Simulation summary

hexagonal WO3 (space group P6/mmm) by DFT-HSE06 => calculated widest gap near the Fermi level 1.750 eV, calculated gap between filled and empty levels 1.750 eV; vs experiment: WO3 (hexagonal, P6/mmm): band gap = 2.74 eV (nanostructure, UV-vis diffuse reflectance)